Calculated properties

1. silicon carbide (space group P-6m2): DFT (r2SCAN) (remark: doubtful: it includes the strain energy of another functional's geometry) E_f 1.1 eV atom⁻¹ [measured: SiC (phase not stated): formation enthalpy = -65.3 kJ/mol (298 K, marked uncertain)]
2. V2CrMnO6 (space group P2_1/m): DFT (r2SCAN) largest local magnetic moment (spin contribution) 4.470 μB
3. K4AgAuP2 (space group Cm): DFT (PBEsol) (remark: doubtful) hole eff. mass (directional harmonic avg.) 1.744 m₀
4. ordered Cd0.5Zn0.5Te (space group P-4m2): PET-MAD-S 1.6 (machine-learned potential) volume per atom 32 A^3/atom
5. B2NP (space group R3m), (0001)-plane biaxial strain: -2%: GFN1-xTB (tight binding) volume per atom 9 A^3/atom
6. ordered Al0.5Sc0.25In0.25N (space group P2/m), +0.8% [001] uniaxial strain: DFT (r2SCAN) volume per atom 10 A^3/atom
7. LiPbN (space group P4_2/mmc), at 1.5 gigapascals: DFT (PBE) dilatation ΔV/V -2.432 %
8. WSSe (space group P-3m1): r2SCAN+rVV10 calculated electronic band gap 0.8 eV [measured: WSSe (P3m1): optical gap = 1.9 eV (film, 1 layer, 0 K, photoluminescence)]
9. HfPtS2Te2 (space group Cm): DFT (PBEsol) volume per atom 24 A^3/atom
10. Fe4In3C2 (space group P4/mmm): DFT (PBE) largest local magnetic moment (spin contribution) 2.210 μB
11. Ca2V2Ta2O9 (space group P-3c1): PBE+U E_f -3.1 eV atom⁻¹
12. silver selenide (space group Pn-3m): DFT (r2SCAN) electron effective mass 0.28 m₀ [measured: Ag2Se (P212121): electron mass = 0.1 m_e (in equilibrium with selenium)]
13. ordered CdS0.75Se0.25 (space group P3m1): Stillinger-Weber (force field) volume per atom 26 A^3/atom
14. GeSSe (space group P3m1): DFT (LDA) bulk modulus B 40 GPa
15. ordered Cd0.5Zn0.5S (space group P3m1), (11-20)-plane biaxial strain: -2%: DFT (PBEsol) lowest optical-branch frequency at the BZ center (negative for an imaginary mode) 49.72 cm-1
16. ordered CdSe0.25Te0.75 (space group Pmm2), -4.5% biaxial strain parallel to (100), zero out-of-plane strain: DFT (PBEsol) calculated smallest direct gap 0.610 eV
17. WTiN2 (space group P-3m1), with the lattice vectors of WMoN2: DFT (PBEsol) calculated electronic band gap 0.0 eV
18. Ga5InN6 (space group R3): GFN1-xTB (tight binding) volume per atom 14 A^3/atom
19. SbVBr8 (space group P2), (010)-plane biaxial strain: -1.5%: DFT (LDA) volume per atom 28 A^3/atom
20. wurtzite GaP (space group P63mc), +1% uniaxial strain along [11-20], other dimensions held: SevenNet-0+D3(BJ) (machine-learned potential) E_strained − E_unstrained 0.724 meV per atom, axial stress under uniaxial loading (tensile positive) 1.136 GPa
21. YRu3Si2 (space group P6/mmm), (11-20)-plane biaxial strain: -0.5%: DFT (PBEsol) volume per atom 16 A^3/atom
22. ordered Mg0.75Zn0.25O (space group Pm-3m): DFT (PBEsol) volume per atom 9 A^3/atom
23. CdCoO2 (space group R-3m): DFT (PBEsol) electronic density of states near the Fermi level (within about 0.2 eV) 0.953 states/eV per atom, mean Fermi velocity ⟨v_F⟩ 0.984 10⁵ m/s, degree of spin polarisation around E_F -98.12 %, largest local magnetic moment (spin contribution) 2.490 μB
24. ordered GeSe0.5Te0.5 (space group R-3m): DFT (PBEsol) (remark: doubtful: it includes the strain energy of another functional's geometry) E_f -0.2 eV atom⁻¹
25. BeGeP2 (space group I-42d): GW (G₀W₀@PBE) calculated smallest direct gap 1.814 eV
26. NiSbS3, two-dimensional crystal: HSEsol (remark: doubtful: a missing or small moment may come from starting with too little spin, or none) valence band maximum below the vacuum level 5.5 eV
27. LiH2N (space group P4_2/ncm): r2SCAN+D3(BJ) calculated electronic band gap 4.1 eV
28. α-magnesium antimonide, (11-20)-plane biaxial strain: +1%: DFT (r2SCAN) (remark: without LO-TO splitting) highest Γ-point phonon frequency 248 cm-1
29. Ba4BiSb (space group I4mm), (001)-plane biaxial strain: -3%: DFT (r2SCAN) (remark: doubtful) electronic density of states near the Fermi level (within about 0.2 eV) 0.461 states/eV per atom
30. MgCd5S6 (space group P31m): GLLB-SC electron effective mass 0.21 m₀
31. W2MoO9 (space group P4/mmm), at 6 GPa: DFT (PBE) unit cell dimension a 3.798 Å, c-axis lattice parameter 11.39 Å, ρ_calc 6.142 g/cm^3, average nearest-neighbor distance ⟨d_NN⟩ 1.897 Å, minimum first-shell distance around W 1.899 Å, distance from tungsten to the furthest atom in its first coordination sphere 1.903 Å
32. ordered In0.75Ga0.25Se (space group P3m1), +0.75% [1-100] uniaxial strain: HSE06@PBE calculated electronic band gap 0.9 eV